[GLLB-SC] 4H-SiC in P6_3mc: hole effective mass (harmonic mean over directions) = 0.609 mₑ; vs expt.: hole mass = 1 m_e (4H, 300 K)
[PBEsol+D3] BaZnGa2Ge in I-4m2: DOS within ~0.2 eV of EF = 0.300 states/eV per atom
[r²SCAN+rVV10] CH3N3O2S in P-1, +1% [001] uniaxial strain: cell volume per atom = 11.0 A^3/atom; vs expt.: unstrained CH3N3O2S (P-1): volume = 11.45 Å³/atom (120 K, diffraction)
[vdW-DF2] NiCo6Ge in P-6m2, +1.5% biaxial strain in the (0001) plane: total magnetic moment per atom = 1.18 Bohr magnetons per atom
[GAM] CaFeOS in Cmc21: highest spin moment of any atom = 3.381 μB
[PBEsol] Hf4AgIn3 in I4/mmm, (100) biaxial strain, ε = +3%: cell volume per atom = 20.7 A^3/atom
[r2SCAN] Cr2Ir in Fd-3m, -0.5% biaxial strain in the (001) plane: cell volume per atom = 12.1 A^3/atom
[r2SCAN] MgAu5P in P4/mmm: cell volume per atom = 17.8 A^3/atom
[MS0] TaS2 in P2_1/c: cell volume per atom = 20.3 A^3/atom; vs expt.: TaS2 (Fmm2): volume = 35.06 Å³/atom (diffraction)
[rVV10] YAgSe2 in R-3m (remark: doubtful): conduction-band effective mass = 0.16 mₑ
[PBEsol] BaRa2Ga3Si3H3 in R3: elastic modulus C13 = 28.08 GPa, elastic modulus C33 = 68.84 GPa, elastic modulus C44 = 43.44 GPa, ν_VRH = 0.194, longitudinal sound velocity vl (polycrystalline) = 4.198 km/s, shear sound speed (polycrystalline) = 2.588 km/s
[HSE06+BSE] AsOF in Cc, pressure: 2 GPa: EB of the lowest-lying direct exciton = 0.884 eV, lowest bright exciton energy = 4.605 eV, n(589 nm) with excitonic effects = 1.974
[r2SCAN] NaGeSb in P63mc: cell parameter a = 4.047 Å, c lattice constant = 11.76 Å, ρ = 4.329 g/cm3, average nearest-neighbor distance = 2.854 Å
[HSE06+D3(BJ)] TiNbSnS6 in P-31c, on the lattice of HfNbSnS6 (remark: doubtful: the average over energy may be far from the value at the Fermi level itself, and can even change the other way): DOS within ~0.4 eV of EF = 0.172 states/eV per atom
[PBEsol] YCo2As2 in I4/mmm: lowest optical-branch frequency at the BZ center (negative for an imaginary mode) = 125.9 cm-1
[r2SCAN] Zr2Ti5C3N4 in R3m, (0001) biaxial strain, ε = -1.2%: theoretical bandgap energy = 0.00 eV
[r2SCAN] triple perovskite Ba3CoNb2O9: cell volume per atom = 13.6 A^3/atom
[rVV10] C10H8N2 in P2_1/c, pressure: 4.5 GPa: cell volume per atom = 8.3 A^3/atom; vs expt.: C10H8N2 (P21/c) at ambient pressure: volume = 10.67 Å³/atom (100 K, diffraction)
[r2SCAN] PbZrF6 in Cmme: hole effective mass (harmonic mean over directions) = 0.929 mₑ, median photon energy of the optical transitions = 9.531 eV
[PET-OMat-S (machine-learned potential)] RuPd3Ge2Si2 in P4mm: elastic modulus C11 = 156.1 GPa, elastic modulus C12 = 160.8 GPa, elastic modulus C13 = 123.9 GPa, elastic modulus C33 = 203.9 GPa, elastic modulus C44 = 75.50 GPa
[PBEsol] Sc4SnSe3 in Cmmm, at the lattice parameters of Sc4GeSe3: Debye characteristic temperature from elastic data = 368.7 K
[r²SCAN+rVV10] CaScSb2 in I4/mmm: cell volume per atom = 28.0 A^3/atom
[LDA] CoPt2Cu3 in Pmmm, (001) biaxial strain, ε = +1.5%: total magnetic moment per atom = 0.38 Bohr magnetons per atom
[r2SCAN] V6RhGa in Pm-3, (110) biaxial strain, ε = -1.5%: cell volume per atom = 13.2 A^3/atom
[r²SCAN+D3(BJ)] C6H4ClNO in P2_1, (100) biaxial strain, ε = +1%: cell parameter a = 7.152 Å, lattice parameter b = 3.774 Å, c lattice constant = 11.51 Å, ρ = 1.549 g/cm3, average nearest-neighbor distance = 1.201 Å, d_min(N–first shell) = 1.220 Å
[GW (G0W0@PBEsol)] C6H2Br2N2O in P2_12_12_1: theoretical direct band gap = 4.159 eV
[LDA] PbBi2HfO6 in R3: theoretical direct band gap = 2.437 eV
[r2SCAN] Mg2CdZn4O7 in R3m, -4.5% [0001] uniaxial strain: cell parameter a = 3.307 Å, c lattice constant = 54.13 Å, ρ = 5.195 g/cm3, average nearest-neighbor distance = 1.962 Å, d_min(O–first shell) = 1.933 Å, maximum first-shell bond length around oxygen = 2.193 Å
[DD-RSH-CAM] C10H8 in P2_1/c, pressure: 0.5 GPa: theoretical direct band gap = 5.406 eV; vs expt.: C10H8 (P21/c) at ambient pressure: optical gap = 3.9 eV (lowest singlet exciton)
[rev-vdW-DF2] WV2S2Se4 in P3m1, spin polarisation off: cell parameter a = 3.247 Å, c lattice constant = 19.42 Å, ρ = 6.234 g/cm3, average nearest-neighbor distance = 2.458 Å
[HSE06] Pb5SnS3Te3 in P3m1, +1.2% [0001] uniaxial strain: theoretical direct band gap = 0.811 eV, elastic strain energy = 0.654 meV/atom, uniaxial stress (tension positive) = 0.541 GPa
[PBEsol] Mo2V2C3 in R3m, at 16 GPa: DOS within ~0.2 eV of EF = 0.544 states/eV per atom